DFT results

vdW-DF gives a neutral Fe-on-Ni antisite defect in Sr₂FeNiO₆ in Fm3̄m (40-atom supercell) a maximum local spin moment of 2.675 μ_B.

HSE03 gives the (010) surface plane of ZrVS₄ in Pc (film 6.0 angstroms in thickness) a maximum local spin moment of 1.156 μ_B.

LDA+U gives KMnCl₃ in I4/mcm a maximum local spin moment of 4.562 μ_B. When KMnCl3 (α, Pnma) is measured, the ordered moment is 4.6 μB (for Mn).

WC predicts that the (001) surface plane of BaAgCrTe₃ in P2₁/m (film 9.5 angstroms in thickness) has a maximum local spin moment of 3.558 μ_B.

DFT (r2SCAN) gives Tl₂InTiCl₆ in R3̄ a maximum local spin moment of 0.872 μ_B.

r2SCAN+rVV10 predicts that In-site W in monoclinic In₂Ge₂O₇ (1 out of 6) (remark: doubtful: differences from other cells or methods may come from unequal k-meshes, smearings or other settings) has a maximum local spin moment of 1.523 μ_B.

DFT (PBEsol) predicts that RbCuCl3 in C2/c has a maximum local spin moment of 0.506 μ_B.

PBEsol+SOC gives Te-site Sb (6-fold site) in La₂Te₃MoO₁₂ in Pnma (1 out of 12) (remark: doubtful: differences from other cells or methods may come from unequal k-meshes, smearings or other settings) a maximum local spin moment of 0.238 μ_B.

DFT (r2SCAN) gives Fe₃GaSn₂ in P6/mmm a maximum local spin moment of 2.522 μ_B.

r2SCAN+D3(BJ) gives CuSiO₃ in Pmma (remark: not the ground state) a maximum local spin moment of 0.695 μ_B.

WC gives VO2 in Pbca a maximum local spin moment of 1.049 μ_B.

AM05 predicts that CsNiF₃ in R3m has a maximum local spin moment of 1.629 μ_B. Measurements on CsNiF3 (P63/mmc) find an ordered moment of 2.26 μB (for Ni, neutron diffraction).